formula	symmetry	method	remark	magnetic moment [μ_B/atom]	experiment
LiNiVO4	Imma	r2SCAN+U	-	0.00	-
BiCu16Zn7GaGe7S32	P1	r2SCANh	-	0.00	-
Na2Sb2HTe2O12F	Imm2	HSEsol	-	0.00	-
Ti7C6	P-1	r²SCAN	-	0.00	-
Y4ScPt3	I4/mcm	r²SCAN	-	0.00	-
Bi3SbS6	Pmc21	r2SCAN+rVV10	-	0.00	-
TlCu2Te2	I4/mmm	r²SCAN	-	0.00	-
RbCu3Al4O8	R-3m	r²SCAN	-	0.00	-
Ba2CeThO6	P21/c	r²SCAN	-	0.00	-
La6Th2Ru13Os3	R-3m	r²SCAN	-	0.00	-
ZnAlSbTe	R3m	r2SCAN+rVV10	-	0.00	-
indium phosphide (InP)	Pa-3	PBEsol	-	0.00	-
PrOs2	P63/mmc	r2SCAN+rVV10	4f moments left out	0.00	saturation moment per atom 0.487 μB
Zr8Rh4Cu4InSn7	P2	r²SCAN	-	0.00	-
Ni3BeAlSi5	P3m1	r²SCAN	-	0.00	-
SrLuMgGa2Se6F	P312	r2SCAN+rVV10	-	0.00	-
V14Mo14O76Te	R3	r2SCAN+rVV10	-	0.00	-
RaCd30S31	R-3	PBEsol	-	0.00	-
SrAgCuSiSe4	I-4	HSE06	-	0.00	-
Dy2SiO5	C2/c	r²SCAN	4f moments left out	0.00	-
MgRh4ZnTe2	P4mm	r²SCAN	-	0.00	-
Y2Ni12P7	P-6	r2SCAN+rVV10	-	0.00	-
MnPt3	I4/mmm	r²SCAN	-	0.00	MnPt3 (Pm-3m): net moment 1.01 μB/atom (give or take 0.08, on a bulk sample)
GeWSiN4	R3m	r²SCAN	-	0.00	-